DFT results

Q: What does PBE+U give for cubic perovskite lead metastannate?
A: The bulk modulus is 146 GPa.

Q: What does PBEsol give for orthorhombic BiZn (Pbca, #61) ((001) plane strained biaxially by +3%)?
A: The mean atomic volume is 27.1 Å³ per atom.
Measurements on unstrained BiZn (P63mc) find a volume of 33.44 Å³/atom (diffraction).

Task: estimate the PBE+U result for orthorhombic MnCoKF$_{6}$ (Imma, #74).
Answer: largest on-site spin moment 3.880 μ_B

Q: What does SevenNet-0 (machine-learned potential) give for rhombohedral AsIn$_{3}$O$_{6}$ (R3, #146) (remark: without LO-TO splitting)?
A: The highest optical phonon frequency at Γ is 581 cm^-1.